Crystal	Symmetry	Case	Theory	Remark	Calculated band gap E_g [eV]	expt.
SnPbTe₂	P6̄m2	4 + 4 superlattice	DFT-LDA	-	0.00	-
TaNbPd	P4/mbm	1 + 1 superlattice	HSE	-	0.00	-
SrCaMgH6	P3m1	1 + 1 superlattice	DFT-LDA	-	2.08	-
W4Cr	R-3m	-	GGA-PBEsol	-	0.00	-
tetragonal GeP	I4mm	-	HSE	-	0.00	GeP (C2/m): band gap 0.9 eV
Bi₂Se₂ICl	P3m1	1 + 1 superlattice	DD-r2SCANH	-	1.74	-
SrLu₂H₈	P4/mmm	-	GGA-PBEsol	-	0.00	-
Fe₂CoNi₄W	P4/mmm	1 + 1 superlattice	TPSS	-	0.00	-
Al2SeSBrCl	Pm	1 + 1 superlattice	evGW0@r2SCAN	-	4.75	-
HfZrN2O	I4mm	-	SCAN	-	2.16	-
MoMnFeGa	F-43m	-	HSE	-	0.00	-
AuAg₂S₂	I4/mmm	-	WC	-	0.00	-
Ga₃AsSb₂	F222	-	HSE12	-	0.00	-
Cu₂AuGaSe₂S₂	Fmm2	1 + 1 superlattice	PBEsol+DMFT	-	0.00	-
LiCuAl₂Se₄	I4̄	-	HSE	-	3.03	-
MoWB	P4/mbm	1 + 1 superlattice	WC	-	0.00	-
HfBiSb	P4/nmm	1 + 1 superlattice	MS-B86bl	-	0.00	-
YBiO₄	C2/c	-	DD-RSH-CAM+SOC	-	3.60	-
Eu₄As₂O	I4/mmm	-	HSE12s	doubtful	0.67	-
MgCdTe₂	P3̄m1	3 + 3 superlattice	r²SCAN	-	0.00	-
K2Na2PoTe	P4/nmm	2 + 2 superlattice	sX-LDA	-	1.63	-
HfPdSi	Pnma	-	r²SCAN	-	0.00	-
GeSSe	C2/m	-	M06-SX	-	2.65	-
BaTiO3	Amm2	-	TASK	-	2.93	BaTiO3 (tetragonal, P4mm): band gap 3.3 eV